Calculations on Br2Cl7Fe2Rb3 (C2/m, #12) with r²SCAN+U+rVV10 yield a V/N of 27 Å³/atom.
Calculations on CI3Y3 (P-31m, #162) with r²SCAN yield a magnetization M of 0.1 μB per atom.
Calculations on Cl2Cu3O10 (R-3m, #166) with r²SCAN+rVV10 yield a formation energy from the elements of -0.2 eV per atom.
Calculations on FLi4O4P (P21, #4) with DD-r²SCANH yield an E_g^dir − E_g (DD-r2SCANH) of 0.09 eV.
Calculations on Cr2F7 (C2/c, #15) with r²SCAN+U yield a density of 3.27 g/cm3 and a decomposition energy (negative if stable) of 23 meV atom⁻¹.
Calculations on O2Si (I4/m, #87) with r²SCAN yield a V/N of 19 Å³/atom. As measured, O2Si (P3221) has a volume of 12.55 Å³/atom (diffraction).
With GGA-PBE, we obtain for CuMn2Na3S4 (I-42m, #121) a magnetization M of 0.0 μB per atom.
Calculations on CrO2 (R-3m) with r²SCAN+U yield a V/N of 11 Å³/atom. Experiment gives CrO2 (P42/mnm) a volume of 9.50 Å³/atom (diffraction).